| formula | symmetry | system | theory | remark | result | experimental value |
|---|---|---|---|---|---|---|
| Ni | Fm3̄m | - | PBEsol | - | elastic constant C12 187.4 GPa; elastic constant C44 151.6 GPa; largest spin moment on one atom 0.662 μB | C12 = 147.3 GPa (fcc), C44 = 125 GPa (cubic, single crystal, 298 K), ordered moment = 0.62 μB (for Ni, neutron scattering) |
| bcc Fe | Im3̄m | - | PBEsol | - | elastic constant C12 173.4 GPa; elastic constant C44 122.5 GPa; largest spin moment on one atom 2.225 μB; Poisson's ratio (Hill average) 0.304; longitudinal speed of sound in a polycrystal 6.473 km/s; transverse speed of sound in a polycrystal 3.432 km/s | C12 = 141 GPa (α, single crystal), C44 = 117 GPa (single crystal, 298 K), ordered moment = 2.18 μB (for Fe, spin moment, 3d plus 4s, neutron diffraction), Poisson's ratio = 0.29 (Armco iron), longitudinal speed of sound = 5950 m/s (polycrystal, electrolytic), transverse speed of sound = 3240 m/s (298 K, Armco iron) |
| face-centered cubic Co | - | - | WC | - | elastic constant C12 194.9 GPa; elastic constant C44 162.1 GPa; largest spin moment on one atom 1.665 μB | C12 = 160 GPa (298 K), C44 = 92 GPa (298 K); Co (cubic close-packed (fcc), nanocrystalline, Fm-3m): ordered moment = 1.8 μB (film, 21.6 nm, for Co, 300 K, SQUID magnetometry) |
| HfAu | Pm-3m | - | PBEsol | doubtful | elastic constant C12 165.6 GPa | - |
| B2 FeCo | - | - | PBE | - | elastic constant C12 153.0 GPa; elastic constant C44 131.9 GPa; largest spin moment on one atom 2.811 μB; Poisson's ratio (Hill average) 0.289; longitudinal speed of sound in a polycrystal 6.169 km/s; transverse speed of sound in a polycrystal 3.361 km/s | ordered moment = 3 μB (CuZn type, for Fe, ordered state) |
| isoferroplatinum (FePt₃) | - | - | PBE | not the ground state | elastic constant C12 185.2 GPa; elastic constant C44 99.38 GPa; largest spin moment on one atom 3.224 μB; Poisson's ratio (Hill average) 0.340; longitudinal speed of sound in a polycrystal 4.312 km/s; transverse speed of sound in a polycrystal 2.123 km/s | ordered moment = 3.3 μB (for Fe) |
| L12 Pt₃Mn | Pm3̄m | - | rev-vdW-DF2 | - | elastic constant C12 187.1 GPa; elastic constant C44 119.2 GPa; largest spin moment on one atom 3.684 μB; Poisson's ratio (Hill average) 0.319; longitudinal speed of sound in a polycrystal 4.490 km/s; transverse speed of sound in a polycrystal 2.313 km/s | ordered moment = 3.64 μB (Cu3Au type, for Mn) |
| L12 FePd₃ | Pm3̄m | - | PBE | - | elastic constant C12 141.0 GPa; elastic constant C44 91.45 GPa; largest spin moment on one atom 3.293 μB; Poisson's ratio (Hill average) 0.326; longitudinal speed of sound in a polycrystal 4.929 km/s; transverse speed of sound in a polycrystal 2.507 km/s | C44 = 90 GPa (L12 ordered (Cu3Au type), 80 K), ordered moment = 2.72 μB (Cu3Au type, for Fe, ordered state) |
| GaCo₂Mn | Fm3̄m | using the MnCo₂Sb cell parameters | PBEsol | - | elastic constant C12 70.39 GPa; elastic constant C44 92.08 GPa; largest spin moment on one atom 2.977 μB; Poisson's ratio (Hill average) 0.236; longitudinal speed of sound in a polycrystal 4.615 km/s; transverse speed of sound in a polycrystal 2.713 km/s | unstrained GaCo2Mn (L21, Fm-3m): ordered moment = 3 μB (for Mn) |
| B2 CoTi | Pm3̄m | - | PBE | - | elastic constant C12 117.9 GPa; elastic constant C44 66.90 GPa; largest spin moment on one atom 0.948 μB; Poisson's ratio (Hill average) 0.319; longitudinal speed of sound in a polycrystal 6.144 km/s; transverse speed of sound in a polycrystal 3.169 km/s | C12 = 129 GPa (rectangular parallelepiped resonance), C44 = 68 GPa (rectangular parallelepiped resonance) |
| NbNi3 | Pm-3m | at 7.5 GPa | PBEsol | - | elastic constant C12 226.4 GPa; elastic constant C44 25.65 GPa; largest spin moment on one atom 0.097 μB; Poisson's ratio (Hill average) 0.437; longitudinal speed of sound in a polycrystal 5.661 km/s; transverse speed of sound in a polycrystal 1.895 km/s | - |
| L12 FeNi₃ | Pm3̄m | - | PBE | - | elastic constant C12 155.4 GPa; elastic constant C44 132.9 GPa; largest spin moment on one atom 2.899 μB; Poisson's ratio (Hill average) 0.288; longitudinal speed of sound in a polycrystal 6.113 km/s; transverse speed of sound in a polycrystal 3.336 km/s | C12 = 153.8 GPa (rectangular parallelepiped resonance), C44 = 124 GPa (298 K), ordered moment = 2.99 μB (Cu3Au type, for Fe, ordered state) |
| L12 Pd₃Ni | - | - | LDA | - | elastic constant C12 203.1 GPa; elastic constant C44 102.4 GPa; largest spin moment on one atom 0.756 μB; Poisson's ratio (Hill average) 0.360; longitudinal speed of sound in a polycrystal 5.248 km/s; transverse speed of sound in a polycrystal 2.458 km/s | - |
| TlMnNi₂ | Fm3̄m | - | PBE | - | elastic constant C12 122.7 GPa; elastic constant C44 60.99 GPa; largest spin moment on one atom 3.660 μB; Poisson's ratio (Hill average) 0.407 | - |
| AlInCu₂Se₄ | P3̄m1 | - | PBE | doubtful | elastic constant C12 26.83 GPa | - |
| AgRu3 | Pm-3m | - | PBEsol | - | elastic constant C12 203.1 GPa; elastic constant C44 144.0 GPa; largest spin moment on one atom 0.480 μB; Poisson's ratio (Hill average) 0.302; longitudinal speed of sound in a polycrystal 5.928 km/s; transverse speed of sound in a polycrystal 3.155 km/s | - |